First-principles data

compound	symmetry	case	functional	remark	result	measured
quaternary Heusler CrFeCoGe	-	-	TM	-	enthalpy of formation -0.2 eV per atom	-
AgF2	Cmce, orthorhombic	-	HSE06+D3(BJ)	-	mean atomic volume 14 A^3/atom	AgF2 (Pbca): volume 13.59 Å³/atom (diffraction)
KCd2InS4	I-42m, tetragonal	-	PBEsol	-	enthalpy of formation -0.7 eV per atom	-
C2H6Hg	P21/c	at 2 GPa	r²SCAN+D3(BJ)	doubtful	directionally averaged hole effective mass (harmonic mean) 1.781 m_e	-
Pb5H10N2Te2	C2/c, monoclinic	under an applied pressure of 6 GPa	r²SCAN+rVV10+SOC	-	directionally averaged hole effective mass (harmonic mean) 0.690 m_e	-
Ba2SrIrSe6	Fm-3m, cubic	-	vdW-DF-cx	doubtful: a missing or small moment may come from starting with too little spin, or none	electronic DOS in a window of about ±0.2 eV centered on the Fermi energy 1.363 states/eV per atom	-
CO2	Pbcn, orthorhombic	under an applied pressure of 8 GPa	B1WC	-	calculated electronic band gap 8.5 eV	-
Mo2Nb2CN	P3m1, trigonal	-	OFR2	-	mean atomic volume 13 A^3/atom	-